Q: What does optB88-vdW give for substitutional germanium on the silicon site (site 4 of 4) in monoclinic Nb4IrPd3Si4 in Pm (sublattice concentration 1/8) (remark: doubtful: it includes the strain energy of another functional's geometry)?
A: The substitution energy E_sub is 0.9 eV.

Task: estimate the hybrid DFT (HSE06) result for orthorhombic Rb2TiSb2 in Ibam.
Answer: theoretical bandgap energy 0.7 eV

Task: estimate the DFT (LDA) result for a (001) film of Fe2Pt (about 11 Å thick).
Answer: electronic density of states near the Fermi level (within about 0.2 eV) 1.123 states/eV per atom, spin polarization around the Fermi energy -41.77 % and largest atomic spin magnetic moment 2.959 μB

Task: estimate the DFT (LDA) result for trigonal ZnSiCS in P3m1.
Answer: cell volume per atom 13 Å3/atom

Q: What does PET-OMAD-S (machine-learned potential) give for hexagonal BaAu5 in P6/mmm?
A: The cell volume per atom is 22 Å3/atom.
In experiments on it, the volume is 21.23 Å³/atom (diffraction).

Task: estimate the PET-OMat-S (machine-learned potential) result for cubic ordered CdSe0.25S0.75 in P-43m.
Answer: CdS–CdSe mixing energy (F-43m endmembers as reference) 4.451 meV/atom

Task: estimate the PBEsol+DMFT result for the (001) tetragonal Mg2Sc2Co surface in I4/mmm (10.0 Å thick layer).
Answer: largest lasting magnetic moment of any d shell in the paramagnetic regime 0.431 μB, highest instantaneous on-site magnetic moment of the d electrons 1.475 μB and quasiparticle mass enhancement factor m*/m_b 1.485

Q: What does PET-OMat-S (machine-learned potential) give for Ti6MnP2 in P-62m?
A: The compression modulus is 147 GPa.